Calculated properties

SrH2 (Fm-3m); DFT-PBE; m_e*: 0.50 m_0
LuAl2 (Fd-3m), lattice fixed to that of LaAl2; DFT-PBEsol; mean NN distance: 3.013 Å; mean distance between the lutetium site and the 16 closest atoms: 3.378 Å
AuCu3-type YIn3 (Pm-3m), -4.5% biaxial strain in the (001) plane; DFT-PBEsol (remark: doubtful); avg. Fermi velocity v_F: 6.445 10⁵ m/s
rorisite (CaFCl) (P4/nmm); HSE06@PBE; theoretical band gap: 7.33 eV
TiTaAl2 (I4/mmm); DFT-PBE; formation energy: -0.33 eV atom⁻¹
O3-NaRhO2, under biaxial strain of -4.5% in the (0001) plane; HSE06@PBE; theoretical E_g^dir: 3.310 eV; vs measured: unstrained NaRhO2 (R-3m): band gap 1.8 eV (298 K, UV-vis diffuse reflectance)
fcc Hf; PET-MAD-S 1.6 (machine-learned potential); bulk elastic modulus: 76 GPa; vs measured: Hf (hexagonal, P63/mmc): bulk modulus 110 GPa
zinc-blende AlAs, +3% [001] uniaxial strain; DFT-PBEsol (remark: without LO-TO splitting); highest Γ-point phonon frequency: 352 cm-1; vs measured: unstrained AlAs (zinc blende, F-43m): highest zone-centre phonon 363 cm⁻¹ (Raman)
galena (PbS); r²SCAN+rVV10; theoretical band gap: 0.58 eV; vs measured: band gap 0.4 eV (298 K)
Au2S (Pn-3m), pressure: 4 GPa; rSCAN; atomic volume: 23.4 A^3/atom; vs measured: Au2S (Pn-3m) at ambient pressure: volume 21.09 Å³/atom (diffraction)
BAl2PAs2 (P3m1); DFT-PBEsol (remark: without LO-TO splitting); highest Γ-point phonon frequency: 630 cm-1
L1₁-ordered PtCu, +4.5% [0001] uniaxial strain; SevenNet-0 (machine-learned potential); atomic volume: 14.4 A^3/atom
Ga (Cmce), pressure: 10 GPa; revPBE; D(E) averaged from about 0.2 eV below to about 0.2 eV above E_F: 0.156 states/eV per atom; avg. Fermi velocity v_F: 8.843 10⁵ m/s
ordered Cd0.5Zn0.5S (P-4m2); SCAN; m_h* (harmonic average over directions): 0.365 m_0
ordered Ti0.5Hf0.5C (P4/mmm); WC; D(E) averaged from about 0.2 eV below to about 0.2 eV above E_F: 0.152 states/eV per atom; avg. Fermi velocity v_F: 5.240 10⁵ m/s
Ga3P2Sb (I-4m2), lattice fixed to that of Ga3P2As; HSE06@PBE; theoretical band gap: 1.28 eV; vs measured: Ga3P2Sb (alloy, F-43m): band gap 1.65 eV (film)
B1 InSb; r²SCAN+rVV10; theoretical band gap: 0.00 eV; vs measured: InSb (zincblende, F-43m): band gap 0.17 eV (300 K)
BaMg2Bi2 (P-3m1); AM05; stiffness matrix element C33: 61.11 GPa; stiffness matrix element C44: 25.24 GPa; polycrystalline Poisson's ratio ν (Hill average): 0.239; polycrystalline longitudinal sound velocity: 3.322 km/s; polycrystalline shear wave velocity: 1.945 km/s; Debye temperature Θ_D from the average sound velocity: 198.6 K
BeHgS2 (R3m); DFT-PBEsol; Debye temperature Θ_D from the average sound velocity: 274.3 K
Pt2Si (I4/mmm), +3.38% shear strain between [100] and [001]; RPBE; D(E) averaged from about 0.2 eV below to about 0.2 eV above E_F: 0.258 states/eV per atom; avg. Fermi velocity v_F: 10.29 10⁵ m/s; energy relative to the unstrained structure: 3.206 meV per atom; shear stress: 1.860 GPa
AuCu3-type LaPd3; DFT-r2SCAN; lowest optical phonon frequency at Γ (imaginary shown as negative): 94.63 cm-1
rock-salt NaCl; DFT-PBE; bulk elastic modulus: 24 GPa; vs measured: bulk modulus 24 GPa (300 K)
rock-salt ZrC, under biaxial strain of +0.75% in the (001) plane; DFT-r2SCAN; atomic volume: 13.2 A^3/atom; vs measured: unstrained ZrC (Fm-3m): volume 12.98 Å³/atom (298 K, diffraction)
cubic ZnS, under biaxial strain of +1.2% in the (001) plane; Stillinger-Weber (force field); atomic volume: 19.9 A^3/atom; vs measured: unstrained ZnS (F-43m): volume 19.78 Å³/atom (diffraction)
HfNiSi (F-43m); PET-OMat-S (machine-learned potential); lowest optical phonon frequency at Γ (imaginary shown as negative): 241.6 cm-1
NiAs-type NiS; DFT-PBEsol; D(E) averaged from about 0.2 eV below to about 0.2 eV above E_F: 0.644 states/eV per atom; avg. Fermi velocity v_F: 3.385 10⁵ m/s; Drude plasma energy ħω_p averaged over directions: 4.648 eV; intraband plasma frequency ω_p (E ∥ ab): 3.989 eV; Drude plasma frequency for light polarized along c: 5.744 eV; orientationally averaged ρλ figure of merit: 10.54 10⁻¹⁶ Ω m²
ordered AuAl1.5Ga0.5 (Pn-3m); PET-OMAD-S (machine-learned potential); polycrystalline shear wave velocity: 1.859 km/s; Debye temperature Θ_D from the average sound velocity: 237.2 K
zircon-type LuVO4 (I41/amd); mBJ; theoretical E_g^dir: 3.902 eV; vs measured: band gap 3.87 eV (luminescence excitation spectra)
gamma-MoC (P-6m2); rVV10; ρ_0 × λ (∥ c): 19.05 10⁻¹⁶ Ω m²
YAlN2 (P3m1), +2% biaxial strain parallel to (0001), zero out-of-plane strain; rSCAN; m_e*: 0.25 m_0
Al (I4/mmm); rSCAN; atomic volume: 16.0 A^3/atom; vs measured: Al (Fm-3m): volume 16.41 Å³/atom (diffraction)
wurtzite AlN; revPBE+D3(BJ); theoretical E_g^dir: 4.242 eV; vs measured: band gap 6.0 eV (hexagonal)